Calculated properties

inverse perovskite Ca$_3$SnO by GGA-PBEsol -> average volume per atom 21.8 Å^3/atom [experiment: volume = 22.59 Å³/atom (diffraction)]